formula  symmetry  case  theory  result  expt.
hexagonal ThGa2  P6/mmm, #191  -  DFT-LDA  density of states within about 0.2 eV of the Fermi energy 0.235 states/eV per atom; average Fermi velocity 4.684 10⁵ m/s  -
HgZn3Se2Te2  P3m1  -  Stillinger-Weber (force field)  volume 26.5 A^3/atom  -
HfO2  Pbca  -  PET-OMat-S (machine-learned potential)  volume 13.2 A^3/atom  volume 11.04 Å³/atom (diffraction)
trigonal Sc2AlB3N6  P3m1, #156  using the Ga2AlB3N6 cell parameters  DFT-LDA  theoretical VBM–CBM gap 0.00 eV  -
vacancy-ordered double perovskite Cs2TeCl6  Fm-3m, #225  -  WC  theoretical min. direct gap 2.806 eV  -
Ga3Al2Sb3As2  R3m  -  AM05  volume 26.9 A^3/atom  -
PbZrS2F2  P4mm  -  DFT (PBEsol)  enthalpy of formation -2.03 eV atom⁻¹  -
orthorhombic PdNiGeSi  Pmc21, #26  -2.4% uniaxial strain parallel to [100]  DFT-LDA  density of states within about 0.2 eV of the Fermi energy 0.261 states/eV per atom; strain energy 2.792 meV per atom; uniaxial tensile stress (negative in compression) -2.090 GPa  -